Calculated properties

Within GFN1-xTB (tight binding), orthorhombic MoW3Se8 (space group Imm2) (biaxially strained by +1% in the (001) plane, cell otherwise fixed) is found to have a calculated smallest valence-to-conduction band gap at the same k-point of 1.562 eV.
cubic SnHfSr2O6 (space group Fm-3m) was studied in PBE0@PBE, where its calculated smallest valence-to-conduction band gap at the same k-point equals 6.204 eV.
Within r2SCAN+rVV10, Ge4SSe2Te (space group Pm) (+0.75% biaxial strain in the (001) plane) is found to have a calculated smallest valence-to-conduction band gap at the same k-point of 0.938 eV.
double perovskite Ba2MgWO6 (space group Fm-3m) (-1.6% biaxial strain in the (001) plane) was studied in HSE06@PBE, where its calculated smallest valence-to-conduction band gap at the same k-point equals 4.741 eV.
Within LDA, Ca3PCl3 (space group Pm-3m) (+2.4% shear strain between [110] and [001]) is found to have a calculated smallest valence-to-conduction band gap at the same k-point of 1.477 eV.
monoclinic HfGeSiO6 (space group P2) was studied in r2SCAN+rVV10, where its calculated smallest valence-to-conduction band gap at the same k-point equals 5.079 eV.
Within HSE06@PBE, trigonal Cd3SeTe2 (space group P3m1) (+2% strain along [0001], no Poisson relaxation) is found to have a calculated smallest valence-to-conduction band gap at the same k-point of 0.829 eV.
gamma-trisilicon tetranitride (space group Fd-3m) was studied in HSE06, where its calculated smallest valence-to-conduction band gap at the same k-point equals 4.709 eV. Experimentally, it has a band gap of 4.8 eV (c (cubic)).
A sheet of GeSnSSe3 (on the lattice of TiSnSSe3) was studied in r2SCAN+SOC, where its calculated smallest valence-to-conduction band gap at the same k-point equals 0.630 eV.
1T-stannic sulfide (+1% [1-100] uniaxial strain) was studied in GW (G0W0 from PBE), where its calculated smallest valence-to-conduction band gap at the same k-point equals 2.474 eV. In experiments on unstrained SnS2 (CdI2 type, P-3m1), the smallest direct gap is 2.88 eV (single crystal, forbidden direct transitions, optical absorption).
monoclinic Mo4Se7Te (space group Pm) (under biaxial strain of +1.5% in the (001) plane) was studied in GW (G0W0 from PBE), where its calculated smallest valence-to-conduction band gap at the same k-point equals 1.240 eV.
trigonal Cd4Se3Te (space group P3m1) was studied in HSE06@PBE, where its calculated smallest valence-to-conduction band gap at the same k-point equals 0.830 eV.
rhombohedral In2Sc2YN5 (space group R-3m) was studied in HSE06, where its calculated smallest valence-to-conduction band gap at the same k-point equals 3.042 eV.
Within r2SCAN, wurtzite GaP (space group P63mc) is found to have a calculated smallest valence-to-conduction band gap at the same k-point of 1.740 eV. As measured, GaP (P63mc) has a band gap of 2.19 eV (nanostructure, film, 10 K, photoluminescence excitation).
Within HSE06@PBE, tetragonal TlInTe2 (space group I4/mcm) is found to have a calculated smallest valence-to-conduction band gap at the same k-point of 1.100 eV.
B5P3As2 (space group R3m) (-3% uniaxial strain along [0001]) was studied in AM05, where its calculated smallest valence-to-conduction band gap at the same k-point equals 2.581 eV.